MgIr2Sn2 in P-3m1 by r²SCAN -> density of electronic states g(E) within roughly 0.2 eV on either side of the Fermi level 0.376 states/eV per atom
Cs₄PdPtTe₄ in C2/m by TM -> hole effective mass m_h* harmonically averaged over directions 1.229 m0, energy relative to the composition-weighted average of Cs₂PdTe₂ and Cs₂PtTe₂ in their Immm forms 1.652 meV/atom
Sc3Zn4Al2 in C2/m by r²SCAN -> volume per atom 17.6 Å³/atom
tetragonal SrRuO₃ in I4/mcm by r²SCAN -> density of electronic states g(E) within roughly 0.4 eV on either side of the Fermi level 0.284 states/eV per atom, spin polarization near the Fermi level -78.21 %, largest atomic spin magnetic moment 1.249 μ_B; vs experimental value: SrRuO3 (Pnma): ordered moment 1.4 μB (for Ru, at a low temperature, by neutron diffraction, on a powder)
Ti₅Co₆Cu(001) surface in Immm, 6.0 Å film by GGA-PBEsol -> E_vac − E_F 4.61 eV
WCo in P6₃/mmc by DFT-LDA -> density of electronic states g(E) within roughly 0.4 eV on either side of the Fermi level 0.950 states/eV per atom
Hf₂ZrNi(110) surface in P4/mmm, 6.7 Å film by r2SCAN+rVV10 -> density of electronic states g(E) within roughly 0.2 eV on either side of the Fermi level 1.128 states/eV per atom
SrNiGa₃ in I4mm, Si_Ga defect (6-fold site), 6.67% Si by GGA-PBEsol -> density of electronic states g(E) within roughly 0.4 eV on either side of the Fermi level 0.486 states/eV per atom
MgYAu₂ in P6₃/mmc, Li_Mg defect, 1 in 8 by HSE -> density of electronic states g(E) within roughly 0.4 eV on either side of the Fermi level 0.458 states/eV per atom
CoZnSb in F4̄3m, P_Sb defect, 1 in 8 by GGA-PBEsol -> density of electronic states g(E) within roughly 0.4 eV on either side of the Fermi level 0.714 states/eV per atom
SnZnGe₂O₆(001) surface in C2/c, 10.6 Å film by rev-vdW-DF2 (remark: doubtful: it includes the strain energy of another functional's geometry) -> surface energy γ 0.53 J/m^2
Fe₅Al₄Si(101) surface in P4/mmm, 8.3 Å film by r²SCAN (remark: doubtful: the run may have ended in a false, metastable or unconverged electronic or spin state) -> density of electronic states g(E) within roughly 0.2 eV on either side of the Fermi level 0.596 states/eV per atom, spin polarization near the Fermi level -17.23 %
NbCo₄Ag in F4̄3m by GGA-PBEsol -> lattice parameter along the a axis 6.628 Å, density 9.956 g/cm³, mean distance to the closest neighbouring atom 2.478 Å, avg. distance from Co to its 6 NNs 2.344 Å
Y₂ScAlN₄ in C2/m, Ti_Y defect, 1 in 8 by HSE -> computed widest gap in the density of states around E_F 1.315 eV, computed energy gap between occupied and unoccupied states 0.000 eV
Sr4CaCdPNBi2 in P4mm by r²SCAN -> Θ_D (elastic) 233.7 K
BiTaO₄(010) surface in Cm, 7.9 Å film by HSE -> computed E_gap 4.34 eV; vs experimental value: bulk BiTaO4 (phase not stated): band gap 2.6 eV
B2 CoAl, Ge_Co defect, 1 in 16 by MACE-MPA-0 (machine-learned potential) -> substitutional energy 2.41 eV
orthorhombic BaVS₃(110) surface, 5.7 Å film by r²SCAN (remark: doubtful: this method may have relaxed the cell to another structure than the given one) -> surface energy γ 0.32 J/m^2
Hf₂NbCN₂ in I4mm by SCAN -> density of electronic states g(E) within roughly 0.4 eV on either side of the Fermi level 0.306 states/eV per atom
Y₂Au₂Sn in P4₂/mnm, v_Y× defect (site 2 of 2), 40-atom cell, from the pure elements by r²SCAN (remark: doubtful: a label or description may not fit the structure that was computed) -> energy of formation 3.10 eV
La₄CuZn in P4/mmm, Ni_Cu defect, 1 in 4 by optB88-vdW -> density of electronic states g(E) within roughly 0.4 eV on either side of the Fermi level 1.341 states/eV per atom
ordered Sc₀.₆Ga₀.₄N(010) surface in Immm, 8.9 Å film by DFT-LDA -> computed E_gap 0.78 eV
Fr2NaTlF6 in Fm-3m, neutral Fr vacancy, 40-atom cell by r²SCAN -> total magnetic moment per cell 1 μ_B
Ga₂Al₆N₆AsP in Cm by HSE (remark: doubtful: it includes the strain energy of another functional's geometry) -> ΔH_f -0.86 eV/atom